DFT results

tetragonal Ga4AlN5 in I-4, no. 82 by PET-OMAD-S (machine-learned potential) => elastic constant C44 143.8 GPa, Poisson's ratio (Hill average) 0.264, Vickers hardness (empirical estimate) 15.48 GPa, longitudinal speed of sound in a polycrystal 7.570 km/s, transverse speed of sound in a polycrystal 4.289 km/s, elastic Debye temperature 634.7 K
hexagonal Eu2PdCuP2 in P-6m2, no. 187 by DFT-HSE06 => net magnetic moment 2.31 μB/atom
cubic InB3N4 in P-43m, no. 215, at 12 GPa by PET-OMat-S (machine-learned potential) => volume 7.8 Å³/atom
cubic Nb2WMo in Fm-3m, no. 225 by PET-MAD-S 1.6 (machine-learned potential) => lowest optical phonon at the zone centre (negative if imaginary) 140.0 cm⁻¹
rhombohedral Ge5HfN8 in R-3m, no. 166 by M11-L => mean electron effective mass 0.15 m_e
rhombohedral BaGa2As2 in R-3m, no. 166 by DFT-PBEsol => bulk modulus 53 GPa
orthorhombic Hg2Mg2S3Se in Pmm2, no. 25, on the lattice of Cd2Mg2S3Se by DFT-HSE06 (remark: without LO-TO splitting) => highest zone-center phonon frequency 369 cm-1
Li2ScGaSe4 in I-4 by DFT-r2SCAN (remark: doubtful) => hole mass (harmonic mean over directions) 1.449 m_e
trigonal TlSiTe3 in P-31m, no. 162 by vdW-DF-cx => lowest optical phonon at the zone centre (negative if imaginary) -28.63 cm⁻¹
zinc-blende BAs, -1% uniaxial strain along [001] by PET-OMAD-S+D3(BJ) (machine-learned potential) => mean lattice thermal conductivity at 300 K 636.2 W/(m K), lattice thermal conductivity across the c axis at 300 K 648.7 W/(m K), lattice thermal conductivity along the c axis at 300 K 611.2 W/(m K), mean lattice thermal conductivity at 300 K with a single isotope of each element 679.5 W/(m K); vs experimental value: unstrained BAs (F-43m): thermal conductivity = 1500 W/(m K) (295 K, nanosecond TDTR); unstrained BAs (zincblende, F-43m): thermal conductivity = 1260 W/(m K) (single crystal, 298 K, isotopically pure 10B, highest of many spots, time-domain thermoreflectance), thermal conductivity = 1180 W/(m K) (single crystal, 298 K, isotopically pure 11B, highest of many spots, time-domain thermoreflectance)
orthorhombic VCrPt4 in Pmmm, no. 47, +3% uniaxial strain along [010] by SevenNet-l3i5 (machine-learned potential) => volume 14.6 Å³/atom
tetragonal Ge5Si in I-4m2, no. 119 by HISS => calculated band gap 1.27 eV